Simulation summary

BGa3InP5 (R3m), (11-20)-plane biaxial strain: -0.75% / MACE-MPA-0 (machine-learned potential) / volume: 20 Å^3/atom
Br6I3KRb2 (C2/m) / PET-OMAD-S (machine-learned potential) / volume: 36 Å^3/atom
As2Ga3In3N3P (P1) / SevenNet-l3i5 (machine-learned potential) / volume: 19 Å^3/atom
TiPdGe (P-62m), +1.6% uniaxial strain along [0001] / r2SCAN+SOC / volume: 16 Å^3/atom [measured: unstrained TiPdGe (P-62m): volume 15.52 Å³/atom (293 K, diffraction)]